First-principles data

Q: What does WC give for L12 TiZn3 (space group Pm-3m, No. 221)?
A: The density of states N(E) averaged over approximately EF ± 0.2 eV is 0.769 states/eV per atom and the ⟨vF⟩ is 3.649 10⁵ m/s.

Task: estimate the HSE06 hybrid DFT result for the Sb4Se3Te3 (010) surface (space group C2/m, No. 12) (8.3 Å thick film).
Answer: theoretical Eg (direct) 1.441 eV

Task: estimate the GFN1-xTB (tight binding) result for GeSi3 (space group P3m1, No. 156).
Answer: theoretical widest gap in the density of states around EF 0.393 eV and theoretical E_LUMO − E_HOMO 0.393 eV

Task: estimate the DFT (PBEsol) result for the CoNiSi4 (11-20) surface (space group R-3m, No. 166) (3.8 Å thick film).
Answer: E_surf 1.7 J m⁻²

Task: estimate the DFT-LDA result for the HfZrC2 (11-20) surface (space group R-3m, No. 166) (8.3 Å thick film) (remark: doubtful: it includes the strain energy of another functional's geometry).
Answer: E_surf 3.9 J m⁻²

Task: estimate the MACE-MPA-0 (machine-learned potential) result for Li2BrCl (space group P4/mmm, No. 123).
Answer: LiBr–LiCl mixing energy (Fm-3m endmembers as reference) 12.80 meV atom⁻¹

Task: estimate the PBEsol+D3(BJ) result for a two-dimensional (2D) nanosheet of alpha-tin(II) oxide (space group P4/nmm, No. 129) (thickness of 3 layers).
Answer: CBM depth below vacuum 4.2 eV
When SnO (P4/nmm) is measured, the electron affinity is 3.8 eV (printed film about 4 nm thick, UPS).

Q: What does DFT (PBEsol) give for BaSrF4 (space group P4/nmm, No. 129)?
A: The formation energy per atom is -3.9 eV/atom.

Q: What does DFT (PBEsol) give for rock-salt indium mononitride (space group Fm-3m, No. 225)?
A: The V/N is 13 Å^3/atom.
As measured, InN (P63mc) has a volume of 15.39 Å³/atom (diffraction).

Task: estimate the DFT (PBE) result for neutral W_Ti (next to 4 Mo, 6 Si and 2 Ti) in Ti2WMoSi4 (space group Pmm2, No. 25) (cell size N_atoms = 32).
Answer: density of states N(E) averaged over approximately EF ± 0.4 eV 0.447 states/eV per atom

Q: What does DFT (PBEsol) give for neutral O_i in CSi7 (space group Amm2, No. 38) (cell size N_atoms = 32)?
A: The density of states N(E) averaged over approximately EF ± 0.4 eV is 0.118 states/eV per atom.

Q: What does r2SCAN meta-GGA give for Ni_Ir in RuIrSi2 (space group P4/mmm, No. 123) (1 out of 8)?
A: The substitution energy E_sub is -0.4 eV.

Q: What does SevenNet-0+D3(BJ) (machine-learned potential) give for the HInO2 (100) surface (space group Pmn21, No. 31) (8.1 Å thick film)?
A: The E_surf is 1.4 J m⁻².

Q: What does DFT (PBE) give for the (100) surface of tetragonal SrHfO3 (space group I4/mcm) (11.4 Å film)?
A: The ionization potential is 6.1 eV.

Q: What does DFT (PBEsol) give for the Pd2Ni3 (100) surface (space group C2/m, No. 12) (11.0 Å thick film)?
A: The theoretical bandgap is 0.0 eV.

Task: estimate the DFT (PBEsol) result for the (11-20) surface of ZrRuN2 (space group R-3m) (4.9 Å film).
Answer: vacuum work function 4.1 eV

Task: estimate the DFT (PBE) result for neutral In_Ga (site 2 of 2) in InGa4P5 (space group Imm2, No. 44) (cell size N_atoms = 30).
Answer: avg. 1NN radial relaxation around the defect (+ outward, − inward) 0.135 Å and largest atomic shift in the host crystal 0.143 Å

Q: What does HSE06 hybrid DFT give for the zinc-blende titanium(IV) carbide (110) surface (6.7 Å thick film)?
A: The CBM depth below vacuum is 3.1 eV.

Task: estimate the DFT (PBE) result for a two-dimensional (2D) nanosheet of WMoS4 (space group Cm, No. 8) (1-layer).
Answer: theoretical bandgap 1.8 eV
In the lab, WMoS4 (alloy, P63/mmc) shows a band gap of 2.2 eV (1 layer, 300 K, scanning tunnelling spectroscopy).

Q: What does PET-MAD-S 1.6+D3(BJ) (machine-learned potential) give for the (11-20) surface of In2GaAlP4 (space group P3m1) (10.1 Å film)?
A: The E_surf is 0.8 J m⁻².

Q: What does PBE+D3(BJ) give for the InGaO3 (0001) surface (space group R-3, No. 148) (18.8 Å thick film) (remark: doubtful: it includes the strain energy of another functional's geometry)?
A: The E_surf is 1.4 J m⁻².

Q: What does WC give for the (11-20) face of Tl3AsSe3 (thallium arsenic selenide) (space group R3m, No. 160) (9.8 Å thick film) (remark: doubtful: it includes the strain energy of another functional's geometry)?
A: The E_surf is 0.3 J m⁻².

Q: What does PBE+D3(BJ) give for a sheet of TaSnTe4 (space group P2/m) (1 layer)?
A: The mean distance to the closest neighbouring atom is 2.823 Å, the thickness excluding van der Waals radii is 3.523 Å, the a-axis lattice constant is 3.753 Å and the b is 7.316 Å.

Task: estimate the DFT-LDA result for the AuCdSb (110) surface (space group F-43m, No. 216) (11.8 Å thick film).
Answer: density of states N(E) averaged over approximately EF ± 0.2 eV 0.303 states/eV per atom

Q: What does DFT-LDA give for a two-dimensional (2D) nanosheet of HfTe2 (hafnium(IV) telluride) (space group P-3m1, No. 164) (1-layer)?
A: The vacuum work function is 5.0 eV.

Q: What does DFT (PBE) give for Ti substituting for Sc in La3ScGe3 (space group P-6m2) (1 in 4)?
A: The a-axis lattice constant is 4.658 Å, the unit-cell edge length c is 10.64 Å, the mean dopant-site bond length (CN = 3) is 2.594 Å and the relative change in volume per atom is -1.074 %.

Task: estimate the DFT (PBEsol) result for the ZrTi2N3 (001) surface (space group Immm, No. 71) (13.8 Å thick film).
Answer: vacuum work function 3.4 eV

Task: estimate the SevenNet-0 (machine-learned potential) result for the rock-salt lithium chloride (110) surface (space group Fm-3m, No. 225) (19.7 Å thick film).
Answer: E_surf 0.3 J m⁻²

Q: What does HSE06@PBE give for the KNaTe (001) surface (space group Pnma, No. 62) (4.6 Å thick film)?
A: The theoretical Eg (direct) is 2.485 eV.

Q: What does EAM (force field) give for MgPb (space group Pmma, No. 51) (remark: doubtful: it relaxed to a cell whose proportions differ from the given one's by over 8%)?
A: The V/N is 26 Å^3/atom.

Q: What does DFT-LDA give for Y_Hf in Cu3Au-type HfIr3 (1 out of 8) (remark: doubtful: it includes the strain energy of another functional's geometry)?
A: The substitution energy E_sub is 1.7 eV.

Task: estimate the r2SCAN meta-GGA result for a neutral Al-on-Cu antisite in fluorite-type Al2Cu (space group Fm-3m) (24-atom cell).
Answer: density of states N(E) averaged over approximately EF ± 0.4 eV 0.259 states/eV per atom